Computed values

[PBEsol] Ta₂W₃Ge₅Si₅ [Cm]: shortest center-to-vertex distance in the Ta coordination polyhedron = 2.656 Å, maximum first-shell bond length around tantalum = 2.741 Å
[PBE0@PBE] ordered Hf₀.₇₅Zr₀.₂₅O₂ [Cmmm]: calculated minimum vertical band gap = 6.114 eV
[PBEsol] CoAg [P4/mmm]: D(E) averaged from about 0.2 eV below to about 0.2 eV above EF = 1.110 states/eV per atom, spin polarization around the Fermi energy = -72.11 %, maximum atom-resolved spin moment = 1.769 μ_B
[PBEsol] Na₂Se₃ [Cmc2₁]: calculated band gap Eg = 0.5 eV
[PBE+D3(BJ)] ordered Sn₀.₅Ge₀.₅ [Pmma], shear strain of +2.25% between the [100] and [010] directions (remark: doubtful): D(E) averaged from about 0.2 eV below to about 0.2 eV above EF = 0.100 states/eV per atom
[PBEsol] AgLi7O4 [R-3m]: formation energy per atom = -1.4 eV per atom
[LDA] LiCdH2 [P4/mmm], at 10 GPa: cell volume per atom = 10 Å^3/atom
[r²SCAN] jadeite (NaAlSi₂O₆) [C2/c], biaxial ε∥ = +0.75%, (001) plane: cell volume per atom = 10 Å^3/atom [measured: unstrained NaAlSi2O6 (C2/c): volume = 10.03 Å³/atom (122 K, diffraction)]
[PBE+D3(BJ)] ordered MoSe₁.₂₅Te₀.₇₅ [Pm], biaxial ε∥ = -0.5%, (001) plane: unit cell dimension a = 5.779 Å, cell length b = 3.343 Å, c-axis lattice parameter = 13.26 Å, density ρ = 7.529 g/cm^3, average nearest-neighbor distance = 2.572 Å, shortest center-to-vertex distance in the Mo coordination polyhedron = 2.522 Å
[PBEsol] ScGe2TaO6 [Amm2]: electron band mass = 0.55 m_e
[PET-OMat-S (machine-learned potential)] ordered Sn₀.₂₅Si₀.₇₅ [P3m1], at 3 GPa: lowest zone-center optical phonon frequency (negative if imaginary) = 62.89 cm-1
[PBE+D3(BJ)] Sn₂SSe₂Te [P3m1], biaxial ε∥ = -1%, (0001) plane: cell volume per atom = 25 Å^3/atom
[LDA] GeF₂ [P2₁2₁2₁] (remark: doubtful: it includes the strain energy of another functional's geometry): formation energy per atom = -2.2 eV per atom [measured: formation enthalpy = -157.35 kcal/mol, or -2.2745 eV/atom (298 K)]
[r²SCAN+D3(BJ)] H₃TeCCl₃ [P2₁/c], +1% uniaxial deformation along [010]: strain energy per atom = 0.036 meV/atom, σ_uniaxial (tensile > 0) = 0.070 GPa
[PBE] Fe₂Co₃Cu₃ [P4mm], biaxial ε∥ = +1.2%, (001) plane: unit cell dimension a = 3.668 Å, c-axis lattice parameter = 6.915 Å, density ρ = 8.551 g/cm^3, average nearest-neighbor distance = 2.473 Å, shortest center-to-vertex distance in the Cu coordination polyhedron = 2.518 Å, maximum first-shell bond length around copper = 2.626 Å
[PBE+U] Cs2Fe3CoF10 [P-1]: formation energy per atom = -2.7 eV per atom
[PBE] V₃PdCu₃Zn [P4mm]: calculated band gap Eg = 0.0 eV
[PBEsol] Ni3Al5 [P4/mmm], -1% biaxial strain in the (001) plane: unit cell dimension a = 3.800 Å, c-axis lattice parameter = 7.016 Å, density ρ = 5.098 g/cm^3, average nearest-neighbor distance = 2.535 Å, shortest center-to-vertex distance in the Al coordination polyhedron = 2.484 Å, maximum first-shell bond length around aluminum = 2.692 Å
[r²SCAN] WAsBr, isolated sheet: work function = 4.5 eV
[PBE] cubic BaTiO3 [Pm-3m], +1% biaxial strain in the (001) plane (remark: without LO-TO splitting): highest Γ-point phonon frequency = 451 cm-1 [measured: unstrained BaTiO3 (P4mm): highest zone-centre phonon = 515 cm⁻¹ (single crystal, Raman)]
[GFN1-xTB (tight binding)] 3R-MoSSe, -3% biaxial strain parallel to (0001), zero out-of-plane strain (remark: doubtful: it relaxed to a cell whose proportions differ from the given one's by over 8%): strain energy per atom = 19.10 meV/atom, mean in-plane stress σ∥ (positive = tensile) = -5.830 GPa
[PBE+D3(BJ)] In₃GaSe₃S [P3m1], at 2 GPa: mh* (harmonic average over directions) = 0.148 m_e
[r²SCAN] CoNiSi₂ [Pmm2]: total magnetic moment per atom = 0.1 μB/atom
[PBEsol] ScZnAlO₄ [R3m], biaxial ε∥ = -1%, (0001) plane: unit cell dimension a = 3.186 Å, c-axis lattice parameter = 25.49 Å, density ρ = 4.476 g/cm^3, average nearest-neighbor distance = 1.922 Å, shortest center-to-vertex distance in the Zn coordination polyhedron = 1.948 Å, maximum first-shell bond length around zinc = 1.969 Å
[SevenNet-l3i5 (machine-learned potential)] SrBaHf2O6 [Fm-3m] (remark: without LO-TO splitting): highest Γ-point phonon frequency = 812 cm-1
[PBE] Sr₂HfPbO₆ [C2/m]: formation energy per atom = -2.6 eV per atom
[PBEsol] SnSi₆C₇ [R3m], -1.2% uniaxial deformation along [0001]: unit cell dimension a = 3.153 Å, c-axis lattice parameter = 53.64 Å, density ρ = 4.005 g/cm^3, average nearest-neighbor distance = 1.882 Å, shortest center-to-vertex distance in the Si coordination polyhedron = 1.829 Å, maximum first-shell bond length around silicon = 1.919 Å
[PBE+U] MgMnSe₂ [P-4m2]: calculated band gap Eg = 2.4 eV
[PBE] Co₃PbC [Pm-3m]: formation energy per atom = 0.2 eV per atom
[PET-OMat-S (machine-learned potential)] Ga₆AlN₃As₄ [R3m]: formation energy per atom = -0.1 eV per atom
[PBE] Ti5Sn3 [P63/mcm], +1.2% biaxial strain in the (0001) plane: unit cell dimension a = 8.174 Å, c-axis lattice parameter = 5.418 Å, density ρ = 6.308 g/cm^3, average nearest-neighbor distance = 2.773 Å, shortest center-to-vertex distance in the Sn coordination polyhedron = 2.794 Å, maximum first-shell bond length around tin = 3.243 Å [measured: unstrained Ti5Sn3 (D8_8, Mn5Si3 type, P63/mcm): a = 8.049, c = 5.454 Å]
[PBE] BaFeZnAs2 [Pnma]: unit cell dimension a = 10.17 Å, cell length b = 4.182 Å, c-axis lattice parameter = 10.59 Å